Crystal; Symmetry; expt.; Functional; Remark; Volume [Å³ per atom]
Hg3Zn3Te5Se; P31m; -; PET-MAD-S 1.6 (machine-learned potential); -; 30.9
monoclinic SnGe3Hf2N8; Pm; -; PET-MAD-S 1.6 (machine-learned potential); -; 14.5
corundum-type In2O3; R-3c; volume = 12.61 Å³/atom (diffraction); PET-MAD-S 1.6+D3(BJ) (machine-learned potential); -; 12.6
β-NaFeO2-type lithium thiogallate; -; volume = 19.90 Å³/atom (diffraction); DFT (PBEsol); -; 19.8
NiPt3Ge2Si2; Pm; -; PET-OMat-S (machine-learned potential); -; 15.3
tetragonal MnFeNi2; I-4m2; -; PET-OMat-S (machine-learned potential); not the ground state; 11.0
orthorhombic ZrTiSe2S2; Cmmm; -; MACE-MPA-0 (machine-learned potential); -; 22.9
WRuO4; Cmmm; -; DFT (PBEsol); -; 10.7